[PBE+U] Fe₃TaLi₄O₈ [P2]: formation energy = -2.27 eV atom⁻¹
[r2SCAN+D4] ordered BiTe₀.₅Se₀.₅ [P3m1]: calculated smallest direct gap = 0.171 eV
[rev-vdW-DF2] WNbS₂Se₂ [P6̄m2]: DOS near EF (about ±0.2 eV) = 0.483 states/eV per atom
[LDA] ordered TiSi₀.₅Sn₀.₅ [Pmmm]: DOS near EF (about ±0.2 eV) = 0.661 states/eV per atom
[PBE] Mn2CoCuGe2 [P-6m2]: net magnetization = 0.94 μB/atom
[SevenNet-0 (machine-learned potential)] Ge3C5 [P-43m]: formation energy = 0.61 eV atom⁻¹
[LDA] BiSbS₃, nanosheet, in-plane εxx = εyy = +0.8%: ΔE vs. the undeformed cell = 0.919 meV atom⁻¹, mean normal membrane stress (tension positive) = 0.795 N/m
[HSE06@PBE] AlInO₃ [C2/m]: calculated smallest direct gap = 4.113 eV
[PET-OMAD-S+D3(BJ) (machine-learned potential)] tetragonal sodium niobate [P4/mbm], -1% biaxial strain parallel to (100): V/N = 11.5 A^3/atom [experimental value: unstrained NaNbO3 (Pbcm): volume = 11.88 Å³/atom (diffraction)]
[MACE-MPA-0 (machine-learned potential)] Co₃Fe₄Mn [Cmm2] (remark: without LO-TO splitting): highest optical phonon frequency at Γ = 269 cm^-1
[PET-OMat-S (machine-learned potential)] CuK₅Se₃ [P6̄2m], -1.5% biaxial strain parallel to (0001): ΔE vs. the undeformed cell = 2.581 meV atom⁻¹, mean in-plane stress (negative in compression) = -0.790 GPa
[r²SCAN] Ni₂PdPtSi₄ [Pm] (remark: doubtful: it includes the strain energy of another functional's geometry): formation energy = -0.50 eV atom⁻¹
[PBEsol] cesium magnesium chloride [R3̄m]: calculated band-gap energy = 4.98 eV [experimental value: CsMgCl3 (P63/mmc): band gap = 8.5 eV]
[r²SCAN] Au₃RbS₂ [C2/m], -0.75% [010] uniaxial strain: maximum distance from S to its first-shell neighbors = 2.328 Å, average Poisson strain = 0.086 %
[MACE-MPA-0 (machine-learned potential)] In₆Te₇ [P2₁/m], P = 4 GPa: V/N = 28.7 A^3/atom
[LDA] ZrSc₂SrO₆ [R32]: harmonic mean of the directional hole effective masses = 0.842 m₀
[PBEsol] lanthanum ferrite [Pm3̄m]: formation energy = -2.49 eV atom⁻¹ [experimental value: LaFeO3 (Pnma): formation enthalpy = -1374 kJ/mol (298 K)]
[PBE+D3(BJ)] Mo₂S₂SeTe [P3m1], +1.5% biaxial strain parallel to (0001): a-axis lattice constant = 3.313 Å, c-axis length = 12.50 Å, density = 6.463 g/cm³, avg. NN distance rNN = 2.491 Å, minimum first-shell coordination distance d_min of Mo = 2.416 Å, maximum distance from Mo to its first-shell neighbors = 2.711 Å
[MACE-MPA-0 (machine-learned potential)] lutetium(III) selenide [R3̄c]: V/N = 27.3 A^3/atom
[PBEsol] Mn3TeO6 [R-3], -0.5% uniaxial strain along [11-20]: net magnetization = 1.50 μB/atom
[SevenNet-l3i5 (machine-learned potential)] Hf₃SrBa₂O₉ [P4/mmm]: V/N = 14.6 A^3/atom
[PBEsol] TlGaS2 [I4/mcm]: harmonic mean of the directional hole effective masses = 0.606 m₀
[PBEsol] molybdenum mononitride [P6₃mc]: V/N = 11.6 A^3/atom
[PBE] ordered Ge₀.₅Si₂.₅N₄ [Pm], [001], [010] shear strain component = +3.38%: avg. NN distance rNN = 1.749 Å, minimum first-shell coordination distance d_min of Si = 1.724 Å, maximum distance from Si to its first-shell neighbors = 1.771 Å